{"compound": "Sn5S2SeTe2", "space_group": "R-3m", "system": "at 8 GPa", "method": "r2SCAN meta-GGA", "volumetric strain [%]": -11.51}
{"compound": "Mg2La2Sb2N", "space_group": "I4/mmm", "method": "MACE-MPA-0 (machine-learned potential)", "mean atomic volume [Å^3/atom]": 24.5}
{"compound": "C6H6F8O6", "space_group": "C2/c", "system": "at a pressure of 2 GPa", "method": "DFT-LDA", "remark": "doubtful", "electron band mass [m0]": 3.24}
{"compound": "EuNi4Sb2", "space_group": "R-3m", "method": "HSE06 hybrid DFT", "net spin moment [μB per atom]": 1.30}
{"compound": "SrMn7O12", "space_group": "Im-3", "system": "-3% biaxial strain in the (001) plane, other dimensions held", "method": "r2SCAN meta-GGA", "remark": "doubtful: two programs disagree under PBEsol", "net spin moment [μB per atom]": 1.35}
{"compound": "post-perovskite Fe2O3", "space_group": "Cmcm", "method": "PBEsol+DMFT", "calculated bandgap [eV]": 3.33, "expt.": "Fe2O3 (R-3c): band gap = 2.1 eV (300 K)"}
{"compound": "ordered Mo0.25W0.75S2", "space_group": "Imm2", "system": "uniaxially strained by -0.5% along [100]", "method": "r2SCAN+D3(BJ)", "orientationally averaged effective hole mass (harmonic average) [m0]": 0.677, "E(ε) − E(0) [meV/atom]": 0.368, "stress along the uniaxial loading direction (positive for tension) [GPa]": -1.212}
{"compound": "C10H2F4O2Te", "space_group": "P-1", "method": "r2SCAN+D3(BJ)", "remark": "doubtful", "orientationally averaged effective hole mass (harmonic average) [m0]": 5.113}
{"compound": "CuSnF6", "space_group": "P-31c", "method": "DFT (PBEsol)", "spin polarization ratio near the Fermi energy [%]": -99.57, "maximum local spin moment [μB]": 0.774}
{"compound": "ordered Sc3Sn0.5Ge0.5Se2", "space_group": "C2/m", "system": "at the lattice parameters of Sc6SnGeS4", "method": "r2SCAN+rVV10", "calculated bandgap [eV]": 0.00}
{"compound": "BeHg2SSe2", "space_group": "Cmc21", "method": "r2SCAN meta-GGA", "VRH shear modulus G [GPa]": 23.20, "Young's modulus E in the Hill approximation [GPa]": 61.88, "Poisson's ratio (Voigt–Reuss–Hill average)": 0.334, "polycrystalline longitudinal sound velocity [km s⁻¹]": 3.620, "vt (polycrystal) [km s⁻¹]": 1.809}
{"compound": "P4SO6", "space_group": "P21/c", "method": "HSE06+D3(BJ)", "calculated lowest direct band-gap energy E_dir [eV]": 4.793, "orientationally averaged effective hole mass (harmonic average) [m0]": 0.977}
{"compound": "ZrW2TaC4", "space_group": "C2/m", "method": "MACE-MPA-0 (machine-learned potential)", "VRH shear modulus G [GPa]": 156.5, "Young's modulus E in the Hill approximation [GPa]": 396.3, "Poisson's ratio (Voigt–Reuss–Hill average)": 0.267, "polycrystalline longitudinal sound velocity [km s⁻¹]": 6.226, "vt (polycrystal) [km s⁻¹]": 3.512, "Debye temperature (elastic) [K]": 519.0}
{"compound": "CrRuIr2", "space_group": "P4/mmm", "method": "MACE-MPA-0 (machine-learned potential)", "compression modulus [GPa]": 318}
{"compound": "Co2Cu5", "space_group": "R-3m", "method": "r2SCAN meta-GGA", "mean atomic volume [Å^3/atom]": 11.3}
{"compound": "In3Ga2As3Sb2", "space_group": "Imm2", "method": "r2SCAN meta-GGA", "formation energy per atom [eV per atom]": -0.29}
{"compound": "SnC", "space_group": "P-4m2", "method": "PET-OMAD-S (machine-learned potential)", "mean atomic volume [Å^3/atom]": 17.5}
{"compound": "K2NiF4-type Ba2SnO4", "system": "uniaxially strained by +1% along [110]", "method": "PET-OMAD-S (machine-learned potential)", "mean atomic volume [Å^3/atom]": 16.4, "expt.": "unstrained Ba2SnO4 (I4/mmm): volume = 16.17 Å³/atom (diffraction)"}
{"compound": "K5AgO2Te", "space_group": "P4/mmm", "method": "PET-MAD-S 1.6 (machine-learned potential)", "remark": "without LO-TO splitting", "highest phonon wavenumber at q = 0 (without LO–TO splitting) [cm^-1]": 546}
{"compound": "ZrAu3S4", "space_group": "P-43m", "method": "DFT (PBEsol)", "mean atomic volume [Å^3/atom]": 25.3}
{"compound": "HfTe2I2", "space_group": "P-1", "method": "r2SCAN+D3(BJ)", "mean atomic volume [Å^3/atom]": 35.2}
{"compound": "UAu2", "space_group": "P6/mmm", "method": "DFT (PBEsol)", "remark": "not the ground state", "formation energy per atom [eV per atom]": -0.22}
{"compound": "MgZr3N", "space_group": "Pm-3m", "method": "MACE-MPA-0 (machine-learned potential)", "mean atomic volume [Å^3/atom]": 18.5}
{"compound": "KAg2PO4", "space_group": "I-42m", "method": "HSE06 hybrid DFT", "calculated lowest direct band-gap energy E_dir [eV]": 3.556}
{"compound": "CrNi5Cu2", "space_group": "I4/mmm", "method": "PBEsol+SOC", "net spin moment [μB per atom]": 0.17}
{"compound": "Au2Ag2Sn3", "space_group": "Amm2", "method": "HSE06 hybrid DFT", "calculated bandgap [eV]": 0.00}
{"compound": "ordered K0.5Na0.5SrCl3", "space_group": "R3", "system": "uniaxially strained by +2.25% along [11-20]", "method": "PET-OMat-S+D3(BJ) (machine-learned potential)", "mean atomic volume [Å^3/atom]": 30.8}
{"compound": "Ni2Ru7", "space_group": "Immm", "method": "optPBE-vdW", "density of electronic states g(E) within roughly 0.2 eV on either side of the Fermi level [states/eV per atom]": 1.187}
{"compound": "RbKIn2P2O", "space_group": "I4mm", "method": "DFT (PBEsol)", "density of electronic states g(E) within roughly 0.2 eV on either side of the Fermi level [states/eV per atom]": 0.389}
{"compound": "LaBi2O4Cl", "space_group": "P4/mmm", "system": "(001) biaxial strain, ε = +1%", "method": "r2SCAN+rVV10", "mean atomic volume [Å^3/atom]": 17.8}
{"compound": "SrTaO3", "space_group": "Pm-3m", "system": "on the lattice of SrVO3", "method": "HSE06 hybrid DFT", "density of electronic states g(E) within roughly 0.2 eV on either side of the Fermi level [states/eV per atom]": 0.150}
{"compound": "PtNiSi2", "space_group": "Pm", "system": "(001) biaxial strain, ε = +0.8%", "method": "SevenNet-l3i5 (machine-learned potential)", "mean atomic volume [Å^3/atom]": 13.8}